DFT results

Formula & Space group & Theory & Result & measured \\
\hline
In4GaP5 & Imm2 & PET-MAD-S 1.6 (machine-learned potential) & arithmetic mean of the Voigt and Reuss shear moduli 33.95 GPa; E_Hill 87.04 GPa & - \\
3R-niobium(IV) selenide & R3m, No. 160 & LDA & V/N 21 A^3/atom & volume = 21.62 Å³/atom (diffraction) \\